Computed values

Within PBEsol, LaRhH6 in R-3m is found to have an atomic volume of 8.8 Å3/atom.

Within LDA, Pd2CuSn in P4/mmm is found to have an atomic volume of 14.6 Å3/atom.

ZrTe5 in Cmcm was studied in r2SCAN+D3(BJ), where its atomic volume equals 33.8 Å3/atom.

Cs2AgAuTe2 in P-6m2 was studied in LDA+SOC, where its atomic volume equals 34.0 Å3/atom.

Within HSE06, Pb2STe in C2/m is found to have an atomic volume of 30.3 Å3/atom.

Within r2SCAN+D3(BJ), C5H5FBrN in P21/m (at a pressure of 1.5 GPa) is found to have an atomic volume of 10.9 Å3/atom.

Pt5IrGe3 in Amm2 was studied in r2SCAN, where its atomic volume equals 15.4 Å3/atom.

Sr3Nb2TiO9 in P-3m1 was studied in r2SCAN, where its atomic volume equals 12.8 Å3/atom.

MoNi5 in P-62m was studied in OFR2, where its atomic volume equals 11.1 Å3/atom.

ZrNbSiGe in Pmmm ((100)-plane biaxial strain: -0.5%) was studied in PBEsol, where its atomic volume equals 16.9 Å3/atom.

C2H6IN in Pbca was studied in PET-OMAD-S+D3(BJ) (machine-learned potential) (remark: doubtful: it relaxed to a cell whose proportions differ from the given one's by over 8%), where its atomic volume equals 10.7 Å3/atom.

Within rVV10, LiH4PCO3 in P21/c (uniaxial strain ε = +1.2% along [010]) is found to have an atomic volume of 9.9 Å3/atom. In the lab, unstrained LiH4PCO3 (P21/c) shows a volume of 9.95 Å³/atom (85 K, diffraction).

spinel CuRh2S4 was studied in r2SCAN, where its atomic volume equals 16.8 Å3/atom. As measured, CuRh2S4 (Fd-3m) has a volume of 16.76 Å³/atom (diffraction).

Zr2Ta2C3 in C2/m was studied in r2SCAN, where its atomic volume equals 13.7 Å3/atom.

CaCu2In in R-3m was studied in LDA, where its atomic volume equals 19.4 Å3/atom.

LaGe in P63/mmc (starting from the wurtzite structure) was studied in r2SCAN, where its atomic volume equals 37.6 Å3/atom. In experiments on LaGe (Cmcm), the volume is 26.46 Å³/atom (diffraction).

C2HCl5 in Pnma (uniaxial strain ε = +0.8% along [001]) was studied in rVV10, where its atomic volume equals 20.6 Å3/atom.

Within PBEsol, MoRuCoSi3 in Pmm2 is found to have an atomic volume of 14.4 Å3/atom.

Within PBEsol, GeSiC in Ima2 is found to have an atomic volume of 13.5 Å3/atom.

Cr5Al2CN2 in R-3m (FM state) was studied in r2SCAN (remark: doubtful), where its atomic volume equals 10.9 Å3/atom.

Ni5SnSb in P4/mmm was studied in SevenNet-0 (machine-learned potential), where its atomic volume equals 14.3 Å3/atom.

BaNi2Ga in P63/mmc was studied in r2SCAN, where its atomic volume equals 20.8 Å3/atom.

Within PBEsol, HfPdSi in Pnma is found to have an atomic volume of 15.8 Å3/atom. As measured, it has a volume of 16.05 Å³/atom (diffraction).

LiBi2NbO6 in R3 was studied in MACE-MPA-0 (machine-learned potential), where its atomic volume equals 14.2 Å3/atom.